First-principles data

Within r2SCAN meta-GGA, Be2HgZnSe4 [P3m1] is found to have a hole eff. mass (directional harmonic avg.) of 0.379 m_0.

TiNbSi2As2 [P4mm] was studied in WC, where its calculated Eg equals 0.0 eV.

InGa2Si [Pmmm] (on the lattice of InGa2Al) was studied in TM, where its calculated Eg equals 0.0 eV.

Sc6CuAuIn4 [I4/mmm] (+1.5% biaxial strain in the (001) plane) was studied in HSE06 hybrid DFT, where its D(E) averaged from about 0.4 eV below to about 0.4 eV above EF equals 0.461 states/eV per atom, its strain energy per atom equals 2.599 meV atom⁻¹ and its mean in-plane stress σ∥ (positive = tensile) equals 1.351 GPa.

Ti3Co2Ga [P4/mmm] was studied in DFT (PBEsol), where its bulk modulus K equals 161 GPa.

PdPtSi [F-43m] was studied in HSE06 hybrid DFT, where its formation energy from the elements equals -0.8 eV/atom.

Within r2SCAN meta-GGA, HfTi3C2N2 [I4/mmm] is found to have a lattice constant a of 4.389 Å, a c lattice constant of 8.666 Å, a mass per unit volume of 7.442 g cm⁻³ and a mean NN distance of 2.158 Å.

Within r2SCAN meta-GGA, BeCaSSe [P3m1] is found to have an electron band mass of 0.31 m_0.

Within r2SCAN meta-GGA, AlB3P4 [Cm] is found to have a calculated direct gap Eg,dir of 1.050 eV.

NiCu5Sn2 [Amm2] was studied in DFT (PBEsol), where its formation energy from the elements equals -0.1 eV/atom.

In experiments on LiZnAs (F-43m), the band gap is 1.51 eV (300 K, optical absorption edge). Within WC, LiZnAs [P63mc] is found to have a calculated Eg of 0.5 eV.

Ca4Nb2Se9 [P63/m] was studied in HSE06 hybrid DFT, where its calculated direct gap Eg,dir equals 1.934 eV.

Within DFT (PBEsol), Ag2CdSnSTe3 [Cm] (-1% uniaxial strain along [010]) is found to have a lowest optical phonon frequency at Γ (imaginary shown as negative) of 28.22 cm-1.

Ga3AlAs2Sb2 [R3m] (-2% uniaxial strain along [1-100]) was studied in GAM, where its strain energy per atom equals 2.880 meV atom⁻¹ and its uniaxial stress σ (positive in tension) equals -1.584 GPa.

Within DFT (PBEsol), MgZn4S2Se3 [R3m] (remark: without LO-TO splitting) is found to have a highest-frequency Γ mode without LO–TO splitting of 351 cm-1.

Within DFT (PBEsol), Sc2PdAg [P4/mmm] is found to have a lowest optical phonon frequency at Γ (imaginary shown as negative) of 88.93 cm-1, an ab-plane electron-phonon resistivity at 300 K of 17.99 μΩ-cm, a c-axis resistivity due to electron-phonon scattering at 300 K of 19.05 μΩ-cm, an electron-phonon mass enhancement parameter λ of 0.465 and an electronic mean free path at T = 300 K of 4.657 nm.

Within r2SCAN meta-GGA, WIr5 [Cmmm] is found to have a formation energy from the elements of -0.2 eV/atom.

Within r2SCAN meta-GGA, Nb2W5 [R-3m] (-0.5% biaxial strain in the (0001) plane) is found to have a lattice constant a of 4.503 Å, a c lattice constant of 19.54 Å, a mass per unit volume of 16.05 g cm⁻³, a mean NN distance of 2.739 Å, a shortest center-to-vertex distance in the Nb coordination polyhedron of 2.762 Å and a d_max from Nb to its first coordination shell of 2.838 Å.

Within HSE06 hybrid DFT, stannite-type CuMn2InSe4 (-2.25% biaxial strain in the (001) plane) is found to have a net magnetization of 0.0 Bohr magnetons per atom.

Experiment gives unstrained BN (F-43m) a volume of 5.91 Å³/atom (diffraction). Within non-SCC DFTB (tight binding), wurtzite BN (-4.5% uniaxial strain along [11-20]) is found to have an atomic volume of 6 Å³/atom.

Fr2PI3Br2 [Cm] was studied in PET-MAD-S 1.6 (machine-learned potential), where its atomic volume equals 45 Å³/atom.

BePbS2 [Pmc21] was studied in vdW-DF3-opt1 (remark: doubtful), where its hole eff. mass (directional harmonic avg.) equals 0.717 m_0.

Bi2STeF2 [P3m1] was studied in optPBE-vdW, where its G_VRH equals 12.67 GPa, its Young's modulus (Voigt–Reuss–Hill average) equals 34.13 GPa, its elastic constant C11 equals 81.19 GPa, its elastic constant C12 equals 31.69 GPa and its elastic constant C13 equals 27.16 GPa.

Cs2PbS2O8 [R-3m] was studied in DFT (PBEsol), where its calculated Eg equals 4.4 eV.

SiGe [Fmmm] (at 1 GPa) was studied in r2SCAN meta-GGA, where its d_max from Ge to its first coordination shell equals 2.417 Å and its ΔV/V0 equals -1.247 %.

Mo2PtNi [Cmmm] was studied in r2SCAN meta-GGA, where its lattice constant a equals 5.267 Å, its b equals 8.065 Å, its c lattice constant equals 2.667 Å, its mass per unit volume equals 13.07 g cm⁻³ and its mean NN distance equals 2.633 Å.

Within r2SCAN meta-GGA, Ir4GeSi [P4/mmm] is found to have an atomic volume of 15 Å³/atom.

CaZn2P2 [P-3m1] (-3% biaxial strain in the (0001) plane) was studied in PET-OMat-S (machine-learned potential), where its strain energy per atom equals 18.65 meV atom⁻¹ and its mean in-plane stress σ∥ (positive = tensile) equals -5.435 GPa.

Within DFT-LDA, ScCu2 [P6/mmm] is found to have a D(E) averaged from about 0.2 eV below to about 0.2 eV above EF of 0.710 states/eV per atom and an average Fermi velocity of 4.451 10⁵ m/s.

Cs2NaZnF6 [Fm-3m] was studied in r2SCAN meta-GGA, where its atomic volume equals 16 Å³/atom.

In experiments on MgCN2 (R-3m), the formation enthalpy is -252.3 kJ/mol. Within RPA@r²SCAN, MgCN2 [I-4m2] is found to have a formation energy from the elements of -0.6 eV/atom.

Within SCAN, CuSnBi [F-43m] (at 1.5 GPa) is found to have a calculated Eg of 0.0 eV.